Simulation summary

[PBE+D3(BJ)] In2Al3SbAs4 in #8: average volume per atom = 26 Å3/atom
[r2SCAN meta-GGA] cubic Laves phase ScNi2: average DOS within approximately ±0.2 eV of the Fermi level = 0.689 states/eV per atom
[HSE06@PBE] Sb2SeTe2, 2D slab, under an in-plane biaxial strain of +2%: calculated lowest direct band-gap energy E_dir = 1.206 eV
[DFT (PBEsol)] NiFe in #166: average volume per atom = 11 Å3/atom; vs experimental value: NiFe (P4/mmm): volume = 11.49 Å³/atom (diffraction)
[DFT (PBE)] lanthanum copper oxyselenide in #129, +1% isotropic strain within the (001) plane: strain energy per atom = 1.512 meV/atom, average in-plane stress (σxx + σyy)/2 (tensile > 0) = 1.352 GPa
[DFT (PBEsol)] KLaTi2O6 in #123, -2.4% isotropic strain within the (001) plane: strain perpendicular to the (001) plane = 1.919 %
[DFT (PBE)] Hf3Ge3N8 in R-3m: formation energy from the elements = -0.8 eV atom⁻¹
[PET-OMat-S (machine-learned potential)] CrMoN2 in P3m1, -1% biaxial strain in the (0001) plane: average volume per atom = 9 Å3/atom